{"formula": "AlN8Sc7", "sg": "Cmmm, orthorhombic", "case": "Hf substitutional on Sc (Hf_Sc) (site 3 of 3), 1/14 substitution", "xc": "LDA", "lattice constant a [Å]": 6.208, "unit-cell edge length b [Å]": 17.56, "c-axis length [Å]": 3.112, "mean distance between the dopant and its 6 nearest neighbours [Å]": 2.197, "relative change in volume per atom [%]": -0.007}
{"formula": "Ta2O5", "sg": "Cm", "xc": "r2SCAN", "lattice constant a [Å]": 12.67, "unit-cell edge length b [Å]": 7.004, "c-axis length [Å]": 7.167}
{"formula": "Cd3SeTe2", "sg": "Imm2, orthorhombic", "xc": "PBEsol", "lattice constant a [Å]": 4.502, "unit-cell edge length b [Å]": 13.50, "c-axis length [Å]": 6.341}
{"formula": "Ge2SSe", "sg": "Pmn2_1, orthorhombic", "case": "N substitutional on S (N_S), 1/8 substitution", "xc": "rVV10", "lattice constant a [Å]": 3.745, "unit-cell edge length b [Å]": 10.80, "c-axis length [Å]": 4.626, "mean distance between the dopant and its 3 nearest neighbours [Å]": 1.963, "relative change in volume per atom [%]": -1.282}
{"formula": "ReW3", "sg": "Pm-3n, cubic", "xc": "PBEsol", "lattice constant a [Å]": 4.997, "density [g cm⁻³]": 19.64, "nearest-neighbor distance averaged over all atoms [Å]": 2.572, "average nearest-neighbor distance around W (CN = 14) [Å]": 2.904, "lab value": "ReW3 (A15, Pm-3n): a = 5.018 Å (film)"}
{"formula": "InP3", "sg": "R-3m", "xc": "PBE", "lattice constant a [Å]": 7.521, "c-axis length [Å]": 10.18, "lab value": "a = 7.449, c = 9.885 Å (X-ray diffraction)"}
{"formula": "cubic K2SiF6", "sg": "Fm-3m", "xc": "r2SCAN", "lattice constant a [Å]": 8.016, "lab value": "a = 8.19 Å (J1_1 (K2PtCl6 type), diffraction)"}
{"formula": "AsIn2Sb", "sg": "P-4m2, tetragonal", "case": "+2% biaxial strain in the (001) plane", "xc": "PBE", "lattice constant a [Å]": 4.630, "c-axis length [Å]": 6.267}
{"formula": "ClH3O", "case": "sheet", "xc": "PBE", "lattice constant a [Å]": 4.766}
{"formula": "Ge3Si2Sn", "sg": "P3m1, trigonal", "case": "B substitutional on Si (B_Si) (site 2 of 4), 1/12 substitution", "xc": "PBE", "lattice constant a [Å]": 4.032, "c-axis length [Å]": 20.30, "mean distance between the dopant and its 4 nearest neighbours [Å]": 2.181, "relative change in volume per atom [%]": -2.785}
{"formula": "C5Si4Sn", "sg": "R3m, rhombohedral", "case": "In substitutional on Sn (In_Sn), 1/4 substitution", "xc": "PBE", "lattice constant a [Å]": 3.182, "c-axis length [Å]": 39.64, "mean distance between the dopant and its 4 nearest neighbours [Å]": 2.146, "relative change in volume per atom [%]": -0.192}
{"formula": "Al2LaO6Sc", "sg": "Imm2, orthorhombic", "xc": "r2SCAN", "lattice constant a [Å]": 5.300, "unit-cell edge length b [Å]": 7.414, "c-axis length [Å]": 5.227, "density [g cm⁻³]": 5.398, "nearest-neighbor distance averaged over all atoms [Å]": 1.961, "minimum distance between any two atoms [Å]": 1.872}
{"formula": "CdPbSeTe", "sg": "R3m, rhombohedral", "xc": "PBE", "lattice constant a [Å]": 4.364, "c-axis length [Å]": 21.29}
{"formula": "Ge4SiSn", "sg": "P3m1, trigonal", "case": "In substitutional on Sn (In_Sn), 1/4 substitution", "xc": "PBEsol", "lattice constant a [Å]": 4.061, "c-axis length [Å]": 10.13, "mean distance between the dopant and its 4 nearest neighbours [Å]": 2.570, "relative change in volume per atom [%]": -0.531}
{"formula": "HfN3TiZr", "sg": "C2, monoclinic", "case": "F substitutional on N (F_N) (site 2 of 3), 1/15 substitution", "xc": "PBE", "lattice constant a [Å]": 5.511, "unit-cell edge length b [Å]": 9.552, "c-axis length [Å]": 3.191, "mean distance between the dopant and its 6 nearest neighbours [Å]": 2.434, "relative change in volume per atom [%]": 1.401}
{"formula": "TiHfNbC3", "sg": "P3m1", "xc": "PBEsol", "lattice constant a [Å]": 3.152, "c-axis length [Å]": 7.695}
{"formula": "Al3As5Ga3Sb", "sg": "P3m1, trigonal", "xc": "PBE", "lattice constant a [Å]": 4.109, "c-axis length [Å]": 20.33}
{"formula": "C4NbZr3", "sg": "R-3m, rhombohedral", "xc": "PBE", "lattice constant a [Å]": 3.286, "c-axis length [Å]": 32.24}
{"formula": "GaInS2", "sg": "Pmn2_1, orthorhombic", "xc": "PBEsol", "lattice constant a [Å]": 3.797, "unit-cell edge length b [Å]": 10.21, "c-axis length [Å]": 4.354}
{"formula": "cadmium bromide", "case": "sheet", "xc": "r2SCAN", "lattice constant a [Å]": 4.012, "thickness t measured between outermost atomic centres [Å]": 3.124}
{"formula": "CoFePt2", "sg": "Cmmm, orthorhombic", "xc": "PBEsol", "lattice constant a [Å]": 5.354, "unit-cell edge length b [Å]": 29.49, "c-axis length [Å]": 2.678}
{"formula": "orthorhombic barium disilicide", "case": "N substitutional on Si (N_Si) (site 3 of 3), 1/16 substitution", "xc": "PBE", "lattice constant a [Å]": 9.109, "unit-cell edge length b [Å]": 6.738, "c-axis length [Å]": 11.47, "mean distance between the dopant and its 3 nearest neighbours [Å]": 1.901, "relative change in volume per atom [%]": -0.890}
{"formula": "AlAs3Ga2", "sg": "Imm2, orthorhombic", "xc": "PBEsol", "lattice constant a [Å]": 4.025, "unit-cell edge length b [Å]": 12.07, "c-axis length [Å]": 5.684}
{"formula": "O2RbSc", "sg": "P6_3/mmc, hexagonal", "case": "Pb substitutional on Sc (Pb_Sc), doped at 1 in 8, biaxially strained by -4.5% in the (0001) plane", "xc": "PBE", "lattice constant a [Å]": 3.137, "c-axis length [Å]": 13.18, "mean distance between the dopant and its 6 nearest neighbours [Å]": 2.305, "relative change in volume per atom [%]": 1.001}